Task: estimate the PET-OMat-S (machine-learned potential) result for Pb2Si4C3Ge3 [No. 8].
Answer: E_form 0.43 eV per atom

Task: estimate the revPBE result for cubic perovskite calcium tin oxide.
Answer: calculated energy band gap 1.31 eV
Experimentally, CaSnO3 (Pnma) has an optical gap of 4.44 eV (at an unstated temperature).

Q: What does PBE give for the neutral S vacancy (site 2 of 3) in TiP2S6 [No. 43] (36-atom simulation cell, with respect to the elemental phases) (remark: doubtful: it includes the strain energy of another functional's geometry)?
A: The formation energy is 1.17 eV.

Task: estimate the PET-OMat-S (machine-learned potential) result for a Si-on-Ge substitution in hafnium germanate (HfGeO4) [No. 65] (substituted fraction x = 1/4).
Answer: substitution energy E_sub -2.35 eV

Q: What does LDA give for the (010) surface plane of WNb [No. 65] (d_slab = 18.2 Å)?
A: The DOS within ~0.2 eV of E_F is 0.753 states/eV per atom.

Q: What does r2SCAN give for In5AlN6 [No. 10]?
A: The ρ is 7.922 g/cm³, the mean nearest-neighbour (NN) spacing is 2.237 angstrom, the lattice parameter a is 5.607 angstrom, the b-axis lattice constant is 3.229 angstrom, the unit-cell edge length c is 7.931 angstrom and the cell angle beta (conventional cell) is 90.04 degrees.

Task: estimate the PBE result for the (100) surface plane of In2AlN3 [No. 36] (d_slab = 5.1 Å).
Answer: valence band maximum below the vacuum level 4.78 eV

Q: What does PBE give for the (10-10) surface of LiI [P63mc] (7.9 Å film)?
A: The valence band maximum below the vacuum level is 6.60 eV.
In experiments on LiI (Fm-3m), the ionisation energy is 7.3 eV (photoemission threshold).

Q: What does PBE give for the (110) surface of WGe2 [I4/mmm] (4.7 Å film) (remark: doubtful: it includes the strain energy of another functional's geometry)?
A: The surface energy is 1.53 J/m2.

Task: estimate the PBEsol result for the (001) surface plane of Cr3S4-type tricobalt tetraselenide (d_slab = 10.6 Å).
Answer: mean nearest-neighbour (NN) spacing 2.271 angstrom, geometric slab thickness excluding atomic radii 9.829 angstrom and minimum nearest-neighbour distance 2.218 angstrom

Task: estimate the LDA result for a (110) film of FeCo (about 8 Å thick, with Al for the outermost Co).
Answer: magnetic moment 1.60 μB/atom

Task: estimate the PBE+D3(BJ) result for As substituting for S (site 4 of 4) in WMoS2Te2 [Pm] (12.5% As).
Answer: lattice parameter a 6.197 angstrom, b-axis lattice constant 3.263 angstrom, unit-cell edge length c 12.82 angstrom, average nearest-neighbor distance at the 3-coordinate dopant site 2.614 angstrom and per-atom volume change ΔV/V_0 -0.062 %